First-principles data

zinc blende ZnS (space group F-43m, No. 216) (under biaxial strain of -1% in the (001) plane) was studied in HSE06@PBE, where its computed band gap equals 3.41 eV. Measurements on unstrained ZnS (β, F-43m) find a band gap of 3.6 eV (0 K).
ZrSiC2 (space group P3m1, No. 156) (uniaxial [11-20] strain of +2.4%, laterally clamped) was studied in DFT (r2SCAN), where its computed band gap equals 1.23 eV.
Within r2SCANh, half-Heusler lithium zinc arsenide (space group F-43m, No. 216) is found to have a computed band gap of 1.82 eV. Experiment gives LiZnAs (F-43m) a band gap of 1.51 eV.
AgInTe2 (silver indium ditelluride) (space group I-42d, No. 122) was studied in HSE06@PBE, where its computed band gap equals 0.88 eV. Experiment gives it a band gap of 0.96 eV.
Within DFT-PBE, SrPb3 (space group Pm-3m, No. 221) is found to have a computed band gap of 0.00 eV. In experiments on it, the band gap is 0 eV (a metal, no gap).
Within DFT-PBEsol, AgCuSn2 (space group Pmm2, No. 25) is found to have a computed band gap of 0.00 eV.
ordered Si0.5Ge0.5 (space group P-3m1, No. 164) (under biaxial strain of +3% in the (0001) plane, other dimensions fixed) was studied in SCAN, where its computed band gap equals 0.00 eV. Experiment gives Si0.5Ge0.5 (alloy, amorphous) an optical gap of 1.43 eV (film, hydrogenated a-Si,Ge:H, about 50 at.% Ge, magnetron sputtered, Tauc plot).
Within HSE06@PBE, ordered CdTe0.5Se0.5 (space group P-4m2, No. 115) is found to have a computed band gap of 1.23 eV.
Within PW91, YGaN2 (space group P-4m2) (+0.75% biaxial strain in the (110) plane) is found to have a computed band gap of 0.38 eV.
Within RPBE, RuMo3N4 (space group P-6m2, No. 187) is found to have a computed band gap of 0.00 eV.
RuCuAl (space group I4mm, No. 107) was studied in DFT (r2SCAN), where its computed band gap equals 0.00 eV.
Within PBE0@PBE, ordered Ga0.5Al0.5N (space group R-3m, No. 166) is found to have a computed band gap of 4.35 eV.
Within hybrid DFT (HSE06), rock salt calcium monoselenide (under biaxial strain of +2.4% in the (001) plane, other dimensions fixed) is found to have a computed band gap of 3.12 eV. Experiment gives unstrained CaSe (Fm-3m) a band gap of 3.85 eV.
ferroelectric sodium nitrite (under biaxial strain of +1% in the (010) plane, other dimensions fixed) was studied in HSE06@PBE, where its computed band gap equals 4.35 eV. When unstrained NaNO2 (Imm2) is measured, the optical gap is 3.22 eV (77 K, optical absorption onset).
BeCdSSe (space group P3m1, No. 156) (under biaxial strain of -2.25% in the (0001) plane) was studied in GW (G₀W₀@PBE), where its computed band gap equals 1.69 eV.
ordered Ta0.5Nb0.5W (space group F-43m, No. 216) (at the lattice parameters of TaW2Mo) was studied in DFT-PBEsol, where its computed band gap equals 0.00 eV.